crystal  space group  case  method  remark  result
GdIn₁₅Ge₈Te₄₈  P1  -  r²SCAN+rVV10  -  B_0 26 GPa
Ga₄GeSiTe₄  P3m1  -  r²SCAN+rVV10  -  D_calc 5.21 g/cm^3; decomposition energy (negative if stable) 13 meV/atom; cohesive energy 3.42 eV atom⁻¹
TlBiSn6Te8  Fm-3m  -  r²SCAN+rVV10  without spin-orbit coupling  calculated energy gap 0.1 eV
FeNb₂O₆  P4₂/mnm  -  r²SCAN+U  -  D_calc 5.36 g/cm^3; decomposition energy (negative if stable) 24 meV/atom
Li₆HfZr₂N₆  P3̄1m  neutral Va(N) defect, nitrogen chemical potential at its upper limit  r2SCAN  -  defect formation enthalpy ΔH_f 4.5 eV
Na₃Ti₃Mo₄Si₄N₁₆  P3m1  -  r2SCAN  -  ΔE_f -1.1 eV atom⁻¹
Cu₂Zn₂Ge₃I₁₂  C2/m  -  r²SCAN+rVV10  -  B_0 20 GPa
CoPt₈  I4/mmm  -  r2SCAN  -  D_calc 20.00 g/cm^3; decomposition energy (negative if stable) -7 meV/atom; cohesive energy 5.65 eV atom⁻¹; D(E_F) 1.05 per eV per atom
CsNb₃Sn₅  P6/mmm  -  r²SCAN+rVV10  -  B_0 84 GPa
CsLiAl₄Sb₂Te₄  I4̄m2  temperature: 300, doping: 20  a constant relaxation time in r²SCAN with spin-orbit coupling  -  Seebeck coefficient at 300 K and an electron concentration of 10²⁰ cm⁻³ in the constant relaxation time approximation -59 uV/K; thermopower at 300 K for hole doping of 10²⁰ cm⁻³ within the constant scattering time approximation 194 uV/K
Zr4Ni4SnGe3  P-43m  (221) surface, no spin  r²SCAN+rVV10  may be polar  surface energy per unit area 2.4 J/m^2
Cu5Si  C2/m  (100) surface, slab: large  r2SCAN  -  energy of hydrogen adsorption with the regularized-restored SCAN (r²SCAN) functional -0.42 eV
Na₂Mg₅HfTa₄Ru₄  P4mm  -  r2SCAN  -  B_0 65 GPa
orthorhombic Ru₂Si₃  -  -  r²SCAN+rVV10  -  ΔE_f -0.6 eV atom⁻¹
Ba₁₆LaBi₈In₇O₄₈  Fm3̄m  -  r²SCANh  -  V/N 15 Å³/atom
FeCoSi₄  P4/mmm  -  r2SCAN  -  largest site-resolved magnetic moment 0.90 μB; μ_0M_s 0.00 T; absolute value of the spin polarization at E_F 0.00 %; E(lowest non-FM order) − E(FM) -13 meV per magnetic atom
Rb₂LiNbTe₄  Fddd  -  r²SCAN+rVV10  -  modulus of rigidity (G) 7 GPa; modulus of elasticity 18 GPa
MoOs₂Ir₂  R3̄m  -  LDA  -  D_calc 20.38 g/cm^3; D(E_F) 0.82 per eV per atom
LiMgCdAlTe₄  I4̄  (101) face  r²SCAN+rVV10  may be polar  surface energy per unit area 0.6 J/m^2
Ba₂PCl  R3̄m  -  r²SCAN+rVV10  -  magnetic moment per atom 0.0 μB per atom
HoScReOs₃  R3m  -  r2SCAN  4f moments left out  magnetic moment per atom 0.0 μB per atom
LuCu₁₆B₁₅S₃₂  P4̄  -  B3LYP  -  V/N 15 Å³/atom
BaSrYAlO₅  Ima2  -  PBEsol ΔSCF, scaled to measurement  -  est. first 4f-to-5d transition energy of Ce(III) in absorption 2.80 eV
Ta3NbO4(AsO4)4  P21  -  an optimally tuned hybrid (PBE-based)  -  tuned fraction of short-range exact exchange 29.4 %; ⟨r²⟩ − ⟨r⟩² of the Wannier function used for tuning 1.71 Å²
In6Se7  P21/m  (10-1) surface  r²SCAN+rVV10  -  surface energy per unit area 0.5 J/m^2
Y₄Pt₉Al₂₄  C2/m  (001) face  the study of adsorption in HSE06+D4 (starting from r²SCAN's structures)  -  CO adsorption energy (HSE06+D4) -0.80 eV
Tl₂Ta₄O₁₁  C222₁  -  r2SCAN  -  V/N 13 Å³/atom
MnRhB2  P21/c  -  r2SCAN  -  V/N 9 Å³/atom
NaLi₅Mg₂V₈B₁₈F₂  P3m1  -  r2SCAN  -  decomposition energy (negative if stable) 27 meV/atom; D(E_F) 0.32 per eV per atom
Pb₃Er₈Bi₅Te₂₄  Cm  -  r²SCAN+rVV10  -  V/N 34 Å³/atom
Sr₂₃HgZr₄O₃₂  Cmmm  nonmagnetic calculation  PBE0  -  D_calc 4.97 g/cm^3
BaGeB₂O₆  I4/m  -  HSE06  -  calculated energy gap 6.1 eV